Calculated properties

1. TiGeO4 [P-421m]: r2SCAN density ρ 5.175 g/cm^3, ⟨dNN⟩ 1.899 Å, lattice parameter along the a axis 4.491 Å, lattice constant c 5.870 Å, mean Ti-site bond distance (CN = 6) 1.955 Å
2. monoclinic Bi₂SeTe₂ [C2/m, monoclinic]: r2SCAN+D3(BJ) lattice parameter along the a axis 7.452 Å, lattice parameter b 4.301 Å, lattice constant c 10.59 Å, density ρ 7.571 g/cm^3, ⟨dNN⟩ 3.050 Å, average distance from Bi to its 6 nearest neighbors 3.068 Å; vs measured: Bi2SeTe2 (kawazulite, R-3m): density 8.08 g/cm³ (calculated from X-ray cell)
3. TiRhAg2 [I4/mmm], at 4.5 GPa: HSE06 calculated band gap Eg 0.00 eV
4. monoclinic CsAuICl [Cm, monoclinic]: SevenNet-0 (machine-learned potential) (remark: doubtful: it relaxed to a cell whose proportions differ from the given one's by over 8%; without LO-TO splitting) highest-frequency Γ mode without LO–TO splitting 301 cm^-1
5. rhombohedral Sc₂Sb₂S₃Te₃ [R-3m, rhombohedral]: rVV10 frequency of the lowest Γ-point optical mode (negative values denote imaginary frequencies) 16.89 cm^-1
6. HfSnPtS6 [P3m1]: rVV10 frequency of the lowest Γ-point optical mode (negative values denote imaginary frequencies) 22.61 cm^-1
7. hexagonal LaPt₄Pd [P-6m2, hexagonal]: PBEsol (remark: without LO-TO splitting) highest-frequency Γ mode without LO–TO splitting 233 cm^-1
8. monoclinic Cu₂HgGeSe₃Te [Cm, monoclinic]: r2SCAN density ρ 6.471 g/cm^3, ⟨dNN⟩ 2.466 Å, lattice parameter along the a axis 8.350 Å, lattice parameter b 8.323 Å, lattice constant c 6.981 Å, β angle of the conventional unit cell 126.0 °
9. hexagonal Ni₂Ge [P6₃/mmc, hexagonal]: HSE12+SOC (remark: without LO-TO splitting) highest-frequency Γ mode without LO–TO splitting 303 cm^-1
10. Ge3Si2 [R-3m], +4.5% biaxial strain in the (0001) plane: r2SCAN volume per atom 23.3 Å³ per atom
11. orthorhombic Al₂SSe₂ [Imm2, orthorhombic]: HSE06 calculated smallest valence-to-conduction band gap at the same k-point 3.298 eV
12. trigonal V₂Fe [P-3m1, trigonal]: r2SCAN volume per atom 11.9 Å³ per atom
13. CaB2SiO6 [R-3], +2% biaxial strain in the (11-20) plane: PBEsol static dielectric constant ε0 9.6
14. rhombohedral KYS₂ [R-3m, rhombohedral], biaxial ε∥ = +1%, (11-20) plane: WC volume per atom 25.5 Å³ per atom; vs measured: unstrained KYS2 (R-3m): volume 25.54 Å³/atom (293 K, diffraction)
15. LiMoCl6 [R-3]: v2-sregTM magnetic moment per atom 0.12 μ_B/atom
16. cubic Ba₆ZrO₈ [Fm-3m, cubic]: SevenNet-0 (machine-learned potential) formation energy per atom -2.75 eV atom⁻¹